Simulation summary

With DFT-PBEsol, we obtain for hexagonal TaWN₂ (P6̄m2, hexagonal) (ε_biax = -2.4% in the (0001) plane) a lattice constant a of 2.818 Å, a lattice constant c of 5.821 Å, a density of 16.30 g/cm³, a mean distance to the nearest neighbour of 2.175 Å, a shortest distance from N to its first shell of neighbours of 2.167 Å and a longest distance from N to its first shell of neighbours of 2.198 Å.
Calculations on IrNi3Ag6Al2 (P3m1) with DFT-PBEsol yield a lattice constant a of 4.306 Å, a lattice constant c of 10.83 Å, a density of 10.21 g/cm³ and a mean distance to the nearest neighbour of 2.572 Å.
Calculations on orthorhombic Ru₂PtPdNi₄ (Pmm2, orthorhombic) (ε_biax = +2% in the (010) plane) with DFT (r2SCAN) yield a lattice constant a of 3.756 Å, a lattice constant b of 3.654 Å, a lattice constant c of 7.401 Å, a density of 12.07 g/cm³, a mean distance to the nearest neighbour of 2.550 Å and a shortest distance from Ni to its first shell of neighbours of 2.495 Å.
With DFT-PBEsol, we obtain for Pr2O3 (P-3m1) (-2.4% biaxial strain in the (11-20) plane) a lattice constant a of 3.736 Å, a lattice constant c of 5.717 Å, a density of 7.745 g/cm³, a mean distance to the nearest neighbour of 2.317 Å, a shortest distance from O to its first shell of neighbours of 2.270 Å and a longest distance from O to its first shell of neighbours of 2.617 Å. In experiments on unstrained Pr2O3 (P-3m1), a = 3.85, c = 6 Å (powder X-ray diffraction). In experiments on unstrained Pr2O3 (hexagonal, P-3m1), the density is 6.9 g/cm³ (298 K).
Calculations on trigonal Hf₂Zr₂NbS₁₀ (P3m1, trigonal) with r2SCAN+D3(BJ) yield a lattice constant a of 3.593 Å, a lattice constant c of 29.24 Å, a density of 4.841 g/cm³, a mean distance to the nearest neighbour of 2.533 Å, a shortest distance from Zr to its first shell of neighbours of 2.546 Å and a longest distance from Zr to its first shell of neighbours of 2.547 Å.
With hybrid DFT (HSE06), we obtain for trigonal RaSb₂O₆ (P3̄1m, trigonal) (ε_biax = +3% in the (0001) plane) a lattice constant a of 5.495 Å, a lattice constant c of 5.826 Å, a density of 6.165 g/cm³, a mean distance to the nearest neighbour of 2.109 Å, a shortest distance from Sb to its first shell of neighbours of 2.020 Å and a longest distance from Sb to its first shell of neighbours of 2.020 Å.
Calculations on Ta2MoO8 (Cmm2) (+2.4% biaxial strain in the (100) plane) with DFT (r2SCAN) yield a lattice constant a of 3.740 Å, a lattice constant b of 21.14 Å, a lattice constant c of 3.989 Å, a density of 6.168 g/cm³, a mean distance to the nearest neighbour of 1.865 Å and a shortest distance from O to its first shell of neighbours of 1.711 Å.
Calculations on orthorhombic PbVS₃ (Cmc2₁, orthorhombic) (FM) with DFT-PBEsol yield a lattice constant a of 6.410 Å, a lattice constant b of 12.41 Å, a lattice constant c of 5.661 Å, a density of 5.227 g/cm³ and a mean distance to the nearest neighbour of 2.350 Å.
With HSE06+D3, we obtain for triclinic Al₄Te₄BrClI₂ (P1, triclinic) a lattice constant a of 7.938 Å, a lattice constant b of 7.970 Å, a lattice constant c of 8.259 Å, a density of 3.685 g/cm³ and a mean distance to the nearest neighbour of 2.439 Å.
With r2SCAN+D3(BJ), we obtain for triclinic C₁₄H₄S₁₂ (P1̄, triclinic) a lattice constant a of 6.168 Å, a lattice constant b of 6.378 Å, a lattice constant c of 12.16 Å, a density of 2.035 g/cm³, a mean distance to the nearest neighbour of 1.437 Å and a shortest distance from H to its first shell of neighbours of 1.083 Å.
With DFT (r2SCAN), we obtain for monoclinic TaNb₂Ru₈Co (Cm, monoclinic) (ε_biax = -1.5% in the (001) plane) a lattice constant a of 9.287 Å, a lattice constant b of 5.369 Å, a lattice constant c of 6.736 Å, a density of 12.20 g/cm³, a mean distance to the nearest neighbour of 2.670 Å and a shortest distance from Ru to its first shell of neighbours of 2.656 Å.
Calculations on monoclinic Al₂B₄As₃PSb₂ (Cm, monoclinic) with hybrid DFT (HSE06) yield a lattice constant a of 19.35 Å, a lattice constant b of 3.668 Å, a lattice constant c of 6.351 Å, a density of 4.653 g/cm³, a mean distance to the nearest neighbour of 2.169 Å and a β of the conventional cell of 109.2 °.
With DFT (r2SCAN), we obtain for rhombohedral La₂YNi₉ (R3̄m, rhombohedral) a lattice constant a of 4.940 Å, a lattice constant c of 24.98 Å, a density of 8.442 g/cm³, a mean distance to the nearest neighbour of 2.546 Å, a shortest distance from Ni to its first shell of neighbours of 2.418 Å and a longest distance from Ni to its first shell of neighbours of 2.615 Å.
With DFT-PBEsol, we obtain for Ag4Co (Ibam) (-0.75% uniaxial strain along [100]) a lattice constant a of 5.429 Å, a lattice constant b of 12.48 Å, a lattice constant c of 4.670 Å, a density of 10.29 g/cm³, a mean distance to the nearest neighbour of 2.588 Å and a shortest distance from Ag to its first shell of neighbours of 2.588 Å.
Calculations on hexagonal InGaO₃ (P6₁, hexagonal) (uniaxial [0001] strain of -1%) with hybrid DFT (HSE06) yield a lattice constant a of 6.063 Å, a lattice constant c of 15.06 Å, a density of 4.832 g/cm³, a mean distance to the nearest neighbour of 1.880 Å, a shortest distance from O to its first shell of neighbours of 1.819 Å and a longest distance from O to its first shell of neighbours of 1.892 Å.
With hybrid DFT (HSE06), we obtain for monoclinic CsRbAg₆Te₄ (C2/m, monoclinic) (uniaxial [001] strain of +1.6%) a lattice constant a of 17.96 Å, a lattice constant b of 6.126 Å, a lattice constant c of 10.83 Å, a density of 4.764 g/cm³, a mean distance to the nearest neighbour of 2.875 Å and a shortest distance from Ag to its first shell of neighbours of 2.665 Å.
Calculations on Zn2Ga2N2SO (Pm) with DFT-PBEsol yield a lattice constant a of 5.522 Å, a lattice constant b of 3.276 Å, a lattice constant c of 5.885 Å, a density of 5.403 g/cm³, a mean distance to the nearest neighbour of 1.980 Å and a β of the conventional cell of 91.47 °.
With hybrid DFT (HSE06), we obtain for tetragonal AlGeTaO₆ (P4₂nm, tetragonal) a lattice constant a of 4.516 Å, a lattice constant c of 8.769 Å, a density of 6.992 g/cm³, a mean distance to the nearest neighbour of 1.900 Å, a shortest distance from Ge to its first shell of neighbours of 1.878 Å and a longest distance from Ge to its first shell of neighbours of 1.910 Å.
Calculations on Fe5Co2Ni (R3m) (+3.6% biaxial strain in the (0001) plane) with DFT (r2SCAN) yield a lattice constant a of 4.158 Å, a lattice constant c of 19.39 Å, a density of 7.822 g/cm³, a mean distance to the nearest neighbour of 2.401 Å, a shortest distance from Ni to its first shell of neighbours of 2.420 Å and a longest distance from Ni to its first shell of neighbours of 2.538 Å.
With DFT (r2SCAN), we obtain for tetragonal Ti₂Rh (I4/mmm, tetragonal) (uniaxial [001] strain of -3%) a lattice constant a of 3.076 Å, a lattice constant c of 9.516 Å, a density of 7.325 g/cm³, a mean distance to the nearest neighbour of 2.666 Å, a shortest distance from Rh to its first shell of neighbours of 2.666 Å and a longest distance from Rh to its first shell of neighbours of 2.666 Å. In experiments on unstrained Ti2Rh (MoSi2 type, I4/mmm), a = 3.078, c = 9.882 Å. In experiments on unstrained Ti2Rh (phase not stated), the density is 6.76 g/cm³.
Calculations on cubic TiFeCoIn (F4̄3m, cubic) with DFT-PBEsol yield a lattice constant a of 5.970 Å, a density of 8.661 g/cm³ and a mean distance to the nearest neighbour of 2.585 Å.
Calculations on an ultrathin sheet of SnGeSe₄ with DFT (r2SCAN) yield a lattice constant a of 3.722 Å, a lattice constant b of 6.461 Å, a mean distance to the nearest neighbour of 2.603 Å and a height between the outermost atoms of 3.099 Å.
Calculations on B2 ruthenium aluminide with DFT (r2SCAN) yield a lattice constant a of 2.982 Å, a density of 8.017 g/cm³, a mean distance to the nearest neighbour of 2.583 Å, a shortest distance from Ru to its first shell of neighbours of 2.583 Å and a longest distance from Ru to its first shell of neighbours of 2.583 Å. As measured, RuAl (Pm-3m) has a = 2.992 Å (diffraction) and a density of 7.87 g/cm³ (CsCl type (B2), theoretical density).
With HSE06+D3, we obtain for rhombohedral C₆F₁₅P (R3̄, rhombohedral) (under 6 GPa pressure) a lattice constant a of 12.65 Å, a lattice constant c of 9.742 Å, a density of 2.862 g/cm³, a mean distance to the nearest neighbour of 1.359 Å, a shortest distance from C to its first shell of neighbours of 1.322 Å and a longest distance from C to its first shell of neighbours of 1.351 Å. Experiment gives C6F15P (R-3) at ambient pressure a = 13.459, c = 10.811 Å (100 K, diffraction).